Simulation summary

1. TiCo3 [I4/mmm]: CHGNet 0.3.0 (machine-learned potential) average volume per atom 12 A^3/atom; vs experiment: TiCo3 (Pm-3m): volume 11.80 Å³/atom (diffraction)
2. ScGaSi2 [P-3m1]: SevenNet-l3i5 (machine-learned potential) compression modulus 83 GPa
3. ZrNiGe [Pnma], uniaxial strain ε = +2% along [010]: r2SCAN meta-GGA unit cell dimension a 6.527 Å, length of lattice vector b 3.958 Å, c 7.272 Å, density 7.869 g/cm^3, mean nearest-neighbor separation 2.536 Å, minimum first-shell distance around Zr 2.767 Å; vs experiment: ZrNiGe (Pnma): a = 6.553, b = 3.883, c = 7.36 Å (quoted from experiment, on the paper's own axes)
4. HfRhP [Pnma], -1.5% biaxial strain in the (001) plane: SevenNet-0 (machine-learned potential) strain energy 2.824 meV/atom, average in-plane stress (tensile positive) -1.975 GPa